First-principles data

1. HgSc4Sb4S (R3m): r²SCAN volume per atom 33.9 Å3/atom
2. tetragonal CdZnSi2P4 (I-4, tetragonal): GGA-PBEsol θ_D from elastic constants 433.3 K
3. tetragonal AgAlO2 (I-42d, tetragonal): r²SCAN (remark: without LO-TO splitting) top zone-centre optical mode 836 cm^-1; vs measured: AgAlO2 (3-layer polytype, R-3m): highest zone-centre phonon 711 cm⁻¹ (powder, Raman)
4. orthorhombic Co4GaAl3 (Pmmm, orthorhombic): PBEsol+DMFT largest screened d-shell local moment in the paramagnetic phase 0.172 Bohr magnetons, largest equal-time local magnetic moment of any d shell 1.342 Bohr magnetons, quasiparticle mass renormalisation 1.409
5. In2AlAsSb2 (P3m1), +1% biaxial strain in the (0001) plane: LC-ωPBE computed smallest direct gap 4.567 eV, E_strain 2.497 meV/atom, ⟨σ_∥⟩ (tension positive) 1.353 GPa
6. wurtzite CdS (P63mc, hexagonal), ε_[0001] = +1%, uniaxial: PET-OMat-S (machine-learned potential) isotropic average of the lattice thermal conductivity tensor at 300 K 15.36 W/m·K, lattice thermal conductivity perpendicular to the c axis at 300 K 14.64 W/m·K, c-axis lattice thermal conductivity at 300 K 16.78 W/m·K, mean phonon thermal conductivity κ_ph at 300 K, excluding phonon-isotope scattering 16.05 W/m·K; vs measured: unstrained CdS (P63mc): thermal conductivity 0.16 W/(cm K) (283 K), thermal conductivity 20 W/(m K) (along c, 300 K); unstrained CdS (greenockite, P63mc): thermal conductivity 14 W/(m K) (in the basal plane)
7. C40 CrSi2 (P6222, hexagonal), at a pressure of 5 GPa: r²SCAN volume per atom 11.3 Å3/atom; vs measured: CrSi2 (P6422) at ambient pressure: volume 12.02 Å³/atom (diffraction)
8. trigonal Bi2STeBr2 (P3m1, trigonal): PET-MAD-S 1.6+D3(BJ) (machine-learned potential) volume per atom 32.3 Å3/atom
9. rhombohedral CdSnTe2 (R-3m, rhombohedral): mBEEF average DOS within approximately ±0.2 eV of the Fermi level 0.238 states/eV per atom, mean magnitude of the group velocity on the Fermi surface 5.686 10⁵ m/s
10. trigonal Mg2Al2S3Te2 (P-3m1, trigonal): HLE17 directional harmonic mean hole mass ⟨1/m_h*⟩⁻¹ 0.511 mₑ
11. ScAuAg (P4/mmm): r²SCAN average DOS within approximately ±0.4 eV of the Fermi level 0.354 states/eV per atom
12. half-Heusler TiPtSn (F-43m): GAM volume per atom 20.6 Å3/atom; vs measured: volume 19.48 Å³/atom (diffraction)